Computed values

formula & symmetry & system & method & remark & result & experiment \\
\hline
HfTa2W3 & Cmm2 & - & GGA-PBEsol & - & lowest zone-centre optic mode frequency (negative when imaginary) 45.95 cm⁻¹ & - \\
YSc3O8 & Cm & - & TM & - & average electron effective mass 1.51 mₑ & - \\
vanadium aluminum carbide MAX phase & - & -0.5% (11-20) biaxial strain & TM & - & theoretical energy gap 0.00 eV & unstrained V2AlC (MAX phase, P63/mmc): band gap 0 eV (a metal, no gap) \\
Cs$_{2}$SnCl$_{3}$Br & I4mm & - & SevenNet-0 (machine-learned potential) & - & G$_{H}$ 3.19 GPa; polycrystalline Young's modulus (Hill) 8.85 GPa; elastic constant C$_{11}$ 27.16 GPa; elastic constant C$_{12}$ 6.21 GPa; elastic constant C$_{13}$ 7.24 GPa; elastic constant C$_{33}$ 20.53 GPa & - \\
HgPtCl$_{6}$ & C2/m & uniaxial strain ∥ [001]: +1.5% & HSE06+D3 & - & theoretical smallest valence-to-conduction band gap at the same k-point 2.594 eV; strain energy 0.334 meV atom⁻¹; axial stress under uniaxial loading (tensile positive) 0.344 GPa & - \\
GeBi$_{2}$SeTe$_{3}$ & R3m & +3.6% (11-20) biaxial strain & LDA & - & mean atomic volume 30.8 Å3/atom & - \\
Mn3Sn2Al & Cmmm & - & HSE06 & not the ground state & formation enthalpy 0.02 eV/atom & - \\
scheelite gadolinium vanadate & - & - & HSE06 & - & mean atomic volume 12.2 Å3/atom & GdVO4 (I41/amd): volume 13.86 Å³/atom (293 K, diffraction) \\
Sc$_{4}$AlN$_{5}$ & I4/m & - & GGA-PBEsol & - & compression modulus 218 GPa & - \\
BeZn$_{3}$S$_{4}$ & R3m & uniaxial strain ∥ [1-100]: +2.4% & GGA-PBEsol & - & mean atomic volume 18.1 Å3/atom & - \\
Hg$_{4}$STe$_{3}$ & P3m1 & - & HSE06 & - & mean atomic volume 33.1 Å3/atom & - \\
Nb$_{3}$Rh & Fm-3m & - & HSEsol & - & theoretical energy gap 0.00 eV & Nb3Rh (A15, Pm-3n): band gap 0 eV (a metal, no gap) \\